Q: What does PBEsol give for orthorhombic VFe (Imma, no. 74)?
A: The cell volume per atom is 11.5 Å³ per atom.
In the lab, VFe (Pm-3m) shows a volume of 12.32 Å³/atom (diffraction).

Task: estimate the r2SCAN result for Ti2CoPt2CuAl2 (P-4m2) (remark: not the ground state).
Answer: a-axis length 4.304 Å, lattice constant c 6.105 Å, D_calc 9.724 g/cm^3 and average nearest-neighbor distance 2.636 Å

Task: estimate the HSE06 result for tetragonal Rb4HfSe4 (I-42m, no. 121).
Answer: calculated bandgap energy 3.00 eV

Q: What does GLLB-SC give for Sr2TaNO3 (Immm) (at 8 GPa) (remark: doubtful)?
A: The mh* (harmonic average over directions) is 0.416 m0.

Task: estimate the PBEsol result for rhombohedral Na2LiWO3Br3 (R3, no. 146).
Answer: electron effective mass 1.28 m0

Task: estimate the MACE-MPA-0 (machine-learned potential) result for In7NAs3P3 (R3m).
Answer: cell volume per atom 26.2 Å³ per atom

Task: estimate the vdW-DF-cx result for monoclinic ZrHf3Si3Ge (Pm, no. 6).
Answer: formation energy -0.85 eV atom⁻¹

Q: What does r2SCAN give for tetragonal Ba2MnSO6 (P4/mmm, no. 123) (remark: not the ground state)?
A: The D_calc is 6.087 g/cm^3, the average nearest-neighbor distance is 2.047 Å, the a-axis length is 3.946 Å, the lattice constant c is 8.017 Å and the avg. NN distance at the S site (6 neighbors) is 1.869 Å.

Task: estimate the r2SCAN result for cubic Cr3Al (Pm-3n, no. 223).
Answer: calculated bandgap energy 0.00 eV

Task: estimate the LDA result for monoclinic SrZrFe4Ge4 (C2/m, no. 12).
Answer: near-Fermi-level density of states (DOS, window half-width ≈ 0.2 eV) 0.684 states/eV per atom, spin polarization around the Fermi energy -1.94 % and maximum local spin moment 1.749 μ_B

Task: estimate the PET-OMat-S (machine-learned potential) result for Zr2NiSi2 (Immm).
Answer: Voigt–Reuss–Hill shear modulus 98.66 GPa, Young's modulus (Voigt–Reuss–Hill average) 239.4 GPa, Poisson's ratio (Voigt–Reuss–Hill average) 0.213, longitudinal wave velocity of the polycrystalline aggregate 6.649 km s⁻¹, transverse acoustic velocity vT in polycrystalline form 4.014 km s⁻¹ and Debye temperature from elastic constants 523.0 K

Task: estimate the r2SCAN result for tetragonal Mo8Pd (I4/mmm, no. 139).
Answer: C33 422.5 GPa, C44 75.65 GPa, Poisson's ratio (Voigt–Reuss–Hill average) 0.355, longitudinal wave velocity of the polycrystalline aggregate 5.922 km s⁻¹, transverse acoustic velocity vT in polycrystalline form 2.811 km s⁻¹ and Debye temperature from elastic constants 376.4 K

Task: estimate the LDA result for orthorhombic VPdAu (Pmmm, no. 47).
Answer: near-Fermi-level density of states (DOS, window half-width ≈ 0.2 eV) 0.799 states/eV per atom

Task: estimate the PBEsol result for monoclinic ordered Ta0.3Nb0.7 (C2/m, no. 12) ((010) plane strained biaxially by -0.5%).
Answer: near-Fermi-level density of states (DOS, window half-width ≈ 0.2 eV) 1.409 states/eV per atom, strain energy 0.578 meV/atom and avg. in-plane stress (+ = tension) -1.177 GPa

Q: What does r2SCAN+rVV10 give for FrAgSnCl2F4 (C2) (+1.6% biaxial strain in the (001) plane, other dimensions held)?
A: The strain energy is 1.994 meV/atom and the avg. in-plane stress (+ = tension) is 0.769 GPa.

Task: estimate the PBEsol result for hexagonal Ba3As2P (P-62m, no. 189).
Answer: Voigt–Reuss–Hill shear modulus 17.72 GPa, Young's modulus (Voigt–Reuss–Hill average) 46.09 GPa, C11 58.00 GPa, C12 29.91 GPa and C13 28.13 GPa

Q: What does HSE03 give for monoclinic ordered Tl2S0.5Se0.5 (C2/m, no. 12) ((010) plane strained biaxially by -2.4%)?
A: The calculated bandgap energy is 0.00 eV.

Q: What does PET-OMAD-S (machine-learned potential) give for Ti8W (I4/mmm)?
A: The formation energy is 0.08 eV atom⁻¹.

Task: estimate the OFR2 result for Y5Cu4Al (P4/mmm) (remark: doubtful: it includes the strain energy of another functional's geometry).
Answer: formation energy -0.27 eV atom⁻¹

Task: estimate the PBEsol result for RuCo2Ni2Al5 (R3m).
Answer: formation energy -0.63 eV atom⁻¹

Task: estimate the SevenNet-0 (machine-learned potential) result for tetragonal Ti2RuNiBi2 (I-42d, no. 122) (remark: without LO-TO splitting).
Answer: top zone-centre optical mode 205 cm-1

Q: What does PBEsol+D3(BJ) give for orthorhombic CuInSbTe4 (Imma, no. 74) (remark: doubtful: it includes the strain energy of another functional's geometry)?
A: The formation energy is -0.01 eV atom⁻¹.

Q: What does r2SCAN give for monoclinic Tl2Al2Se3S (Pm, no. 6)?
A: The electron effective mass is 0.40 m0.

Q: What does HSE06 give for orthorhombic Rb2MnBr4 (Fmmm, no. 69) (-1% strain applied along the [001] axis)?
A: The calculated bandgap energy is 4.48 eV.